Computed values

* monoclinic Cu4Mg3Ca2 in C2/m, monoclinic: r2SCAN meta-GGA d_NN(Cu–Cu) 2.37 angstrom, NN Mg–Cu separation 2.64 angstrom, NN Ca–Cu separation 2.88 angstrom
* hexagonal Al3PdMg3Ge2 in P-62m, hexagonal: r2SCAN meta-GGA single-crystal elastic constant C11 150 GPa, single-crystal elastic constant C12 55.0 GPa, single-crystal elastic constant C13 51.8 GPa, single-crystal elastic constant C33 141 GPa, single-crystal elastic constant C44 44.6 GPa
* triclinic Ba2Te2S5 in P-1, triclinic: r2SCAN+rVV10 ΔH_f -1.1 eV/atom
* Zr2N in P-3m1: r2SCAN meta-GGA net magnetization 0.13 T, spin polarization P at the Fermi energy -41 %
* orthorhombic NiFe5V6 in Immm, orthorhombic: r2SCAN meta-GGA NN V–Fe separation 2.51 angstrom, NN V–Ni separation 2.55 angstrom
* Pd3Ag4Au in Immm: r2SCAN meta-GGA density of states at the Fermi level with spin-orbit coupling 0.30 per eV per atom
* HfPd5Sn in P4/mmm: r2SCAN meta-GGA density of states at the Fermi level with spin-orbit coupling 0.20 per eV per atom
* orthorhombic zirconium tungstate (ZrW2O8) in Pmn21, orthorhombic: r2SCAN meta-GGA B_0 76 GPa [experiment: ZrW2O8 (alpha, cubic, P213): bulk modulus 74.5 GPa (300 K, resonant ultrasound)]
* tetragonal AlGaMnSe4 in I-4, tetragonal: r2SCAN+rVV10 B/G ratio 1.91, longitudinal wave velocity 3.97 km/s, v_t 2.21 km/s, Debye-averaged speed of sound 2.46 km/s, θ_D 251 K, minimum lattice thermal conductivity κ_min 0.55 W/(m K)
* Ba3AlP3 in Cmce: r2SCAN+rVV10 m_e* along c 0.48 mₑ, effective mass of electrons along the crystallographic a axis 1.1 mₑ, electron effective mass along b 1.1 mₑ
* Ca5InGa2 in I4/mcm: r2SCAN meta-GGA mean Bader basin volume V_Bader of Ca 17.7 Å³, mean Bader basin volume V_Bader of In 70.3 Å³, mean Bader basin volume V_Bader of Ga 42.2 Å³
* tetragonal Ag2Pd9Mo in P4/mmm, tetragonal: r2SCAN meta-GGA Fermi-level DOS projected onto Mo 4d orbitals (per eV per Mo atom) 1.78, Fermi-level DOS projected onto Pd 4d orbitals (per eV per Pd atom) 0.78, Fermi-level DOS projected onto Ag 4d orbitals (per eV per Ag atom) 0.13
* cubic Rh4Mn3Sc in Im-3m, cubic: r2SCAN meta-GGA unscreened intraband plasma energy 5.08 eV, lowest plasmon energy 9.62 eV, negative of the ratio of the real to the imaginary part of the permittivity at 633 nm 0.20, solar absorptivity of the opaque material 42 %, T_vis of a 10 nm film 30 %, mean ε2 over 800–2500 nm (interband only, no Drude term) 26
* RaAl4 in I4/mmm: r2SCAN meta-GGA lightness (L*) 83, CIE 1976 a* coordinate -2, color parameter b* -3, CIELAB chroma C* 3
* La3Mg4Pt4 in Immm: r2SCAN meta-GGA shear modulus of elasticity 23.0 GPa, Young's modulus 62.8 GPa, Poisson's ratio ν 0.36, calculated density 8.68 g/cc, K 75.0 GPa, A^U 0.84
* orthorhombic IrRh4Mn in Cmmm, orthorhombic: r2SCAN meta-GGA Re(ε) at 633 nm -22, absorptive part ε_2 of the complex permittivity for 633 nm light 39
* tetragonal Ti5SiB2 in I4/mcm, tetragonal: r2SCAN meta-GGA average volume per atom 13 A^3/atom
* tetragonal AlCuTi2 in P4/mmm, tetragonal: r2SCAN meta-GGA average Bader charge of Ti 0.94 e, average Bader charge of Cu -1.49 e, average Bader charge of Al -0.39 e
* triclinic C15H26Br2N2Zn in P1, triclinic: r2SCAN+rVV10 calculated band gap E_g 5.0 eV
* monoclinic Au2CaSb2 in P21/m, monoclinic: r2SCAN+rVV10 mean ε2 over 800–2500 nm (interband only, no Drude term) 25
* monoclinic MgPa2Sr3P6 in C2/m, monoclinic: r2SCAN+rVV10 ΔH_f -1.3 eV/atom
* orthorhombic Pt4PdTi in Cmmm, orthorhombic: r2SCAN meta-GGA NN Ti–Pt separation 2.69 angstrom, NN Pd–Pt separation 2.72 angstrom
* monoclinic W2Y2O7 in C2/m, monoclinic: r2SCAN+U average volume per atom 12 A^3/atom
* cubic EuNaFr2Br6 in Fm-3m, cubic: r2SCAN+rVV10 average Bader charge of Fr 0.87 e, average Bader charge of Na 0.87 e, average Bader charge of Eu 1.86 e, average Bader charge of Br -0.75 e